DFT results

r²SCAN run on double perovskite TaDySr2O6 finished: shear modulus = 81 GPa, Young's modulus = 206 GPa
an independent-particle absorption spectrum (r²SCAN+U) run on CaCu3O4 (Pm-3n) finished: limiting solar efficiency of a film 100 nm thick = 16.2 %
r²SCAN+rVV10 run on BiAl2InSb2 (#119) finished: density = 5.41 g/cm³, energy above competing phases = 39 meV/atom, cohesive energy = 3.18 eV/atom
r²SCAN run on LaPdO2 (I4/mcm), no spin finished: volume = 15.2 Å³ per atom
HSE run on GePoO4 (I41/a) finished: theoretical band gap = 4.39 eV
r²SCAN+rVV10 run on Te4S (11-1) (#5) (remark: may be polar) finished: surface energy = 0.29 J/m²
r²SCAN run on RhRu2Ni4 (#139) finished: density = 10.75 g/cm³, energy above competing phases = 137 meV/atom, cohesive energy = 5.10 eV/atom, states at Fermi level = 1.16 per eV per atom
r²SCAN+rVV10 run on CuHgZnAlTe4 (I-4) finished: volume = 29.0 Å³ per atom
r²SCAN+U run on Cu2HfTa2WO11 (C2/c) finished: shear modulus = 62 GPa, Young's modulus = 168 GPa
r²SCAN run on ZrCoGe (P-62m) finished: largest atomic moment = 1.40 μB, magnetisation = 0.00 T, size of the spin polarisation at Fermi level = 0.00 %, lead of parallel spins over the best other order = -41 meV per magnetic atom
r²SCAN, with independent particles run on AgMgAs (#216) finished: film's extinction coefficient k at 365 nm = 1.42, film's refractive index n at 365 nm = 3.97
r²SCAN run on B2 WMo (Pm-3m), (221) surface finished: work function = 4.21 eV
HSE run on Ga3ScN4 (#186) finished: theoretical band gap = 3.65 eV
r²SCAN+U run on VPbTl2O4 (#11) (remark: the magnetic order is undecided) finished: largest atomic moment = 0.75 μB, magnetisation = 0.07 T, lead of parallel spins over the best other order = 0.0 meV per magnetic atom
r²SCAN run on Tm5As2S4 (#10) (remark: 4f moments left out) finished: net moment = 0.00 μB per atom
Boltzmann equation in r²SCAN+U run on Ni17O24 (P2/m), temperature: 300 (remark: without scattering by spins) finished: mean lattice thermal conductivity at 300 K by the Boltzmann equation in r2SCAN+U = 17.32 W/(m K), lattice thermal conductivity in r2SCAN+U at 300 K in the worst direction = 8.35 W/(m K), ratio of the lattice thermal conductivity in r2SCAN+U at 300 K in the best direction to that in the worst = 3.8
r²SCAN+rVV10 run on Ge3Ir2Te3 (#148) finished: theoretical band gap = 0.53 eV
r²SCAN+U run on Mo3Ni2TlCsO12 (#198) finished: shear modulus = 26 GPa, Young's modulus = 65 GPa
r²SCAN+rVV10 run on Bi2TmO4I (#123) finished: density = 9.05 g/cm³, energy above competing phases = -51 meV/atom
Boltzmann equation in PET-MAD, on a structure that the potential relaxed and DFT didn't run on MgLa2Te4 (#119), temperature: 300 finished: mean lattice thermal conductivity at 300 K by the Boltzmann equation in a learned potential = 3.11 W/(m K), lattice thermal conductivity in its best direction at 300 K by the Boltzmann equation in a learned potential = 3.59 W/(m K), lattice thermal conductivity in its worst direction at 300 K by the Boltzmann equation in a learned potential = 2.16 W/(m K), ratio of the best direction's lattice thermal conductivity to the worst's at 300 K by the Boltzmann equation in a learned potential = 1.66, mean lattice thermal conductivity with one isotope of each element at 300 K by the Boltzmann equation in a learned potential = 3.20 W/(m K), mean width of the phonons, as a share of their frequency, at 300 K by the Boltzmann equation in a learned potential = 1.00 %
PBE0 run on WCs2O2Cl4 (#44) finished: theoretical band gap = 5.03 eV
r²SCAN+rVV10 run on GaInGeAs2 (#44) finished: net moment = 0.00 μB per atom
optB86b-vdW run on AgI (#186) finished: volume = 31.7 Å³ per atom [experiment: AgI (P6mm): volume = 34.45 Å³/atom (diffraction)]
r²SCAN run on zinc-blende CoSe finished: shear modulus = 27.6 GPa, Young's modulus = 71.9 GPa